{"formula": "Ge2Sc2Te5", "sg": "No. 164", "case": "under biaxial strain of -0.5% in the (11-20) plane", "xc": "r²SCAN+rVV10", "a-axis lattice constant [Å]": 4.158, "unit-cell edge length c [Å]": 17.00, "density [g/cm^3]": 5.676, "mean NN distance [Å]": 2.900, "shortest Sc–neighbor distance in the first coordination shell [Å]": 2.834, "longest Sc bond length in the first coordination shell [Å]": 3.075}
{"formula": "cubic perovskite cadmium titanate", "sg": "No. 221", "xc": "DFT-r2SCAN", "a-axis lattice constant [Å]": 3.851, "density [g/cm^3]": 6.056, "mean NN distance [Å]": 2.085, "measured": "a = 3.75 Å (diffraction); CdTiO3 (orthorhombic, Pnma): density 6.5 g/cm³ (298 K)"}
{"formula": "In3AlGa2N6", "sg": "P31m", "xc": "DFT-PBE", "a-axis lattice constant [Å]": 5.850, "unit-cell edge length c [Å]": 5.540, "density [g/cm^3]": 6.017, "mean NN distance [Å]": 1.986}
{"formula": "ordered Ba0.5Sr0.5ZrO3", "sg": "No. 44", "case": "pressure: 4 GPa", "xc": "DFT-r2SCAN", "a-axis lattice constant [Å]": 5.843, "b-axis lattice constant [Å]": 8.219, "unit-cell edge length c [Å]": 5.866, "density [g/cm^3]": 5.934, "mean NN distance [Å]": 2.186, "shortest Sr–neighbor distance in the first coordination shell [Å]": 2.550}
{"formula": "strontium cobalt oxide (SrCo4O7)", "sg": "No. 15", "xc": "PBE+U", "a-axis lattice constant [Å]": 13.49, "b-axis lattice constant [Å]": 9.317, "unit-cell edge length c [Å]": 5.767, "lattice parameter β (conventional cell) [deg]": 106.5}
{"formula": "Sr3AsSb", "sg": "Pm-3m", "case": "at 1.5 GPa", "xc": "DFT-PBEsol", "a-axis lattice constant [Å]": 5.673, "density [g/cm^3]": 4.179, "mean NN distance [Å]": 3.072, "shortest Sb–neighbor distance in the first coordination shell [Å]": 4.012, "longest Sb bond length in the first coordination shell [Å]": 4.012, "relative volume change [%]": -4.251}
{"formula": "tellurium-I", "xc": "DFT-PBEsol", "a-axis lattice constant [Å]": 4.314, "unit-cell edge length c [Å]": 5.961, "density [g/cm^3]": 6.616, "mean NN distance [Å]": 2.912, "measured": "a = 4.456, c = 5.927 Å (A8, 298 K), density 6.24 g/cm³ (hexagonal-rhombohedral, 293 K)"}
{"formula": "ordered Sn0.5Ge0.5O2", "sg": "No. 30", "xc": "DFT-PBE", "a-axis lattice constant [Å]": 5.061, "b-axis lattice constant [Å]": 4.616, "unit-cell edge length c [Å]": 5.630, "density [g/cm^3]": 6.446, "mean NN distance [Å]": 1.917}
{"formula": "PtPdSi", "sg": "I-4m2", "xc": "DFT-PBEsol", "a-axis lattice constant [Å]": 4.034, "unit-cell edge length c [Å]": 5.588, "density [g/cm^3]": 12.03, "mean NN distance [Å]": 2.454}
{"formula": "C15 CaIr2", "xc": "DFT-PBE", "a-axis lattice constant [Å]": 7.582, "density [g/cm^3]": 12.94, "mean NN distance [Å]": 2.835, "measured": "a = 7.53 Å (MgCu2 type)"}
{"formula": "cesium strontium chloride", "sg": "No. 1", "xc": "DFT-PBE", "a-axis lattice constant [Å]": 5.713, "b-axis lattice constant [Å]": 5.713, "unit-cell edge length c [Å]": 5.713, "density [g/cm^3]": 2.911, "mean NN distance [Å]": 3.072, "shortest Cl–neighbor distance in the first coordination shell [Å]": 2.854}
{"formula": "ordered W0.875Mo0.125", "sg": "No. 12", "case": "uniaxially strained by +1.6% along [010]", "xc": "DFT-PBE", "a-axis lattice constant [Å]": 5.480, "b-axis lattice constant [Å]": 9.133, "unit-cell edge length c [Å]": 5.483, "density [g/cm^3]": 17.74, "mean NN distance [Å]": 2.740, "shortest W–neighbor distance in the first coordination shell [Å]": 2.740}